DFT results

Crystal	Symmetry	Case	measured	Method	Remark	Computed E$_{g}$ [eV]
VCr4Mo2	R-3m	-	-	r²SCAN	-	0.00
Zn$_{2}$Pd$_{2}$Co$_{2}$ZrHf	P$\bar{4}$m2, tetragonal	-	-	GGA-PBEsol	-	0.00
Co$_{2}$TiSi$_{6}$	P$\bar{3}$m1, trigonal	-3% (11$\bar{2}$0) biaxial strain, out-of-plane dimension fixed	-	TM	-	0.00
CrAg5	Cmmm	spins parallel	-	MS-B86bl	-	0.00
Ca2Y3TiO8	Cm	-	-	GGA-PBEsol	-	0.00
SnCdCu$_{2}$Te$_{4}$	Ama2, orthorhombic	-	-	r²SCAN	-	0.00
PTlF$_{6}$	R$\bar{3}$, rhombohedral	-	-	ωB97X	-	11.78
C$_{12}$H$_{6}$N$_{2}$O$_{2}$S$_{2}$	P2$_{1}$/c, monoclinic	under 6 GPa	-	r2SCAN0	-	2.14
Cs4IrS4	C2/m	-1.5% uniaxial strain along [100]	-	revPBE0	not the ground state	1.69
WMoLu$_{2}$N$_{6}$	R3, rhombohedral	-	-	HSE	-	2.29
Ru$_{2}$Ir$_{3}$Cr	Amm2, orthorhombic	-1% [010] uniaxial strain	-	GGA-PBEsol	-	0.00
Rh$_{3}$IrZr$_{4}$As$_{4}$	P$\bar{4}$3m, cubic	-	-	HSE	-	1.68
Ga$_{2}$La	P6/mmm, hexagonal	+1% [1$\bar{1}$00] uniaxial strain	unstrained Ga2La (P6/mmm): band gap = 0 eV (a metal, no gap)	GGA-PBEsol	-	0.00
CrHf$_{8}$	I4/mmm, tetragonal	-	-	PBEsol+DMFT	-	0.00
TlSbTe2	R-3m	-	-	r²SCAN	-	0.31
ordered WTe$_{1.25}$S$_{0.75}$	Cm, monoclinic	-	-	r²SCAN	-	0.89
SnZrLi$_{8}$O$_{8}$	Amm2, orthorhombic	-	-	MS0	-	3.83
Ag6GeSO8	I41/amd	-	-	r²SCAN	-	0.00
PbCoRh$_{2}$	I4/mmm, tetragonal	-	-	HSE	-	0.00
Y2Sc2InN5	C2	-	-	HSE	-	1.88
C$_{8}$H$_{6}$O$_{4}$S$_{2}$W	P$\bar{1}$, triclinic	under 1 GPa	-	r2SCAN0	-	3.29
Zn$_{4}$Ca$_{2}$S$_{5}$Te	P3, trigonal	-	-	evGW0@r2SCAN	-	3.55
monoclinic TaBiBa$_{2}$O$_{6}$	-	+0.75% [001] uniaxial strain	TaBiBa2O6 (R-3): band gap = 3.2 eV (film, 40 nm, optical absorption)	DFT-LDA	-	2.34
NbHfS$_{4}$	P$\bar{3}$m1, trigonal	uniaxially strained by +2.4% along [1$\bar{1}$00], zero transverse strain	-	rVV10	-	0.00